Computed values

Q: What does HSE give for Ga2AlB2Sb5 (R3m)?
A: The energy of formation is 0.14 eV per atom.

Task: estimate the r2SCAN-L result for Pd2AgGa (I4/mmm).
Answer: density of states within about 0.2 eV of the Fermi level 0.256 states/eV per atom and mean Fermi velocity 9.838 10⁵ m/s

Q: What does GGA-PBEsol give for WCoGe (P63mc)?
A: The bulk modulus is 221 GPa.

Task: estimate the GGA-PBEsol result for CaMg2Se3 (P-3m1).
Answer: static permittivity 15.5

Task: estimate the PET-OMat-S (machine-learned potential) result for BaCdO2 (P3121).
Answer: volume 20.6 Å³ per atom
Measurements on BaCdO2 (Pnma) find a volume of 16.86 Å³/atom (diffraction).

Task: estimate the PET-OMAD-S (machine-learned potential) result for Nb2W5 (R-3m).
Answer: elastic constant C44 96.90 GPa, Poisson's ratio (Hill average) 0.332, longitudinal speed of sound in a polycrystal 4.825 km/s, transverse speed of sound in a polycrystal 2.423 km/s and elastic Debye temperature 319.8 K

Task: estimate the PET-OMat-S (machine-learned potential) result for WRh6Sn (P4/mmm).
Answer: elastic constant C44 124.1 GPa, Poisson's ratio (Hill average) 0.282, longitudinal speed of sound in a polycrystal 5.374 km/s, transverse speed of sound in a polycrystal 2.959 km/s and elastic Debye temperature 398.8 K

Q: What does HSE give for MnPtF6 (R-3) (+3% uniaxial strain along [11-20], other dimensions held)?
A: The net moment is 0.00 μB per atom.

Task: estimate the DFT-LDA result for TaTiW6 (P4/mmm) (remark: doubtful).
Answer: density of states within about 0.2 eV of the Fermi level 0.547 states/eV per atom

Q: What does GGA-PBEsol give for Ti2VSi3 (Amm2) (+1.6% biaxial strain in the (100) plane) (remark: without LO-TO splitting)?
A: The top optical phonon is 405 cm⁻¹.

Task: estimate the GGA-PBEsol result for Ti2NbCu6 (P6/mmm).
Answer: volume 12.9 Å³ per atom

Task: estimate the HISS result for TlBiS2 (R3m).
Answer: computed smallest direct gap 1.393 eV
Experiment gives TlBiS2 (R-3m) a band gap of 0.4 eV.

Task: estimate the HSE result for kesterite BeCu2SnSe4.
Answer: computed band gap 1.31 eV

Q: What does PET-OMat-S (machine-learned potential) give for ZrWC (P-62m)?
A: The lowest optical phonon at the zone centre (negative if imaginary) is 78.79 cm⁻¹.

Task: estimate the rVV10 result for dolomite-type BaB2SnO6.
Answer: computed smallest direct gap 4.043 eV

Task: estimate the GGA-PBEsol result for chalcopyrite CdGeAs2 (-3% uniaxial strain along [110]).
Answer: energy relative to the unstrained cell 5.686 meV/atom and uniaxial stress, positive in tension -2.416 GPa

Task: estimate the MACE-MPA-0 (machine-learned potential) result for TaNb5S6 (P-31m) (+3% biaxial strain in the (0001) plane, other dimensions held) (remark: without LO-TO splitting).
Answer: top optical phonon 330 cm⁻¹

Q: What does HISS give for Ta3NbV2C6 (P3m1)?
A: The density of states within about 0.4 eV of the Fermi level is 0.282 states/eV per atom.

Q: What does GGA-PBEsol give for ZnCuAg4 (C2/m)?
A: The density of states within about 0.2 eV of the Fermi level is 0.269 states/eV per atom.

Q: What does PBEsol+DMFT give for SrLaCo2N2 (P-4m2) (on the lattice of SrLaRh2N2)?
A: The largest lasting moment of a d shell in the paramagnet is 1.455 μB and the largest instantaneous moment of a d shell is 1.788 μB.

Q: What does LDA (VWN) give for Mo2GaC MAX phase (+1% biaxial strain in the (0001) plane)?
A: The density of states within about 0.2 eV of the Fermi level is 0.585 states/eV per atom.

Q: What does MACE-MPA-0 (machine-learned potential) give for BiGaO3 (Cm) (-1% biaxial strain in the (001) plane)?
A: The volume is 13.6 Å³ per atom.

Q: What does HSEsol give for ZrPtO4 (I41md)?
A: The elastic constant C13 is 221.5 GPa, the elastic constant C33 is 428.6 GPa, the elastic constant C44 is 97.40 GPa, the Poisson's ratio (Hill average) is 0.344, the longitudinal speed of sound in a polycrystal is 6.678 km/s and the transverse speed of sound in a polycrystal is 3.255 km/s.

Task: estimate the HSE result for Ca3Cd2Cu2As4 (P-3m1) (-1.5% biaxial strain in the (11-20) plane).
Answer: volume 21.5 Å³ per atom